SevenNet-0 (machine-learned potential) run on L10 NiFe (P4/mmm), +1.6% uniaxial strain along [001] (remark: without LO-TO splitting) finished: highest phonon wavenumber at q = 0 (without LO–TO splitting) = 281 cm^-1
PBE0@PBE run on HfZrSn4S12, sheet, +4% uniaxial strain along a shortest lattice vector, other dimensions held finished: VBM depth below vacuum = 7.86 eV
GGA-PBEsol run on PdPt (No. 123), on the lattice of NiPt finished: mean NN distance = 2.604 Å, mean distance d_avg of the 12 nearest atoms from the Pd site = 2.629 Å
r2SCAN meta-GGA run on half-Heusler ScPtSb finished: polycrystalline shear modulus in the Voigt-Reuss-Hill approximation = 59.37 GPa, modulus of elasticity (Hill average) = 153.2 GPa, single-crystal elastic constant C11 = 187.5 GPa, single-crystal elastic constant C12 = 89.25 GPa, single-crystal elastic constant C44 = 67.39 GPa
DFT-LDA run on In (Cmce) finished: cell volume per atom = 27.4 Å³ per atom [experiment: In (I4/mmm): volume 25.49 Å³/atom (diffraction)]
PBE+D3(BJ) run on CuSe (P4/nmm) finished: lattice parameter a = 3.709 Å, c = 5.237 Å, mass density = 6.570 g cm⁻³, mean NN distance = 2.425 Å, minimum distance from Se to its nearest neighbors = 2.425 Å, longest center-to-vertex distance in the Se coordination polyhedron = 2.425 Å [experiment: CuSe (klockmannite, P63/mmc): density 6.12 g/cm³ (from lattice constants, X-ray)]
PET-OMat-S (machine-learned potential) run on Co₂Ag (No. 140) finished: lowest zone-centre optic mode frequency (negative when imaginary) = -90.30 cm^-1
optB88-vdW run on VHfTaSe₆ (No. 156), +3% biaxial strain in the (0001) plane finished: net spin moment = 0.13 μB/atom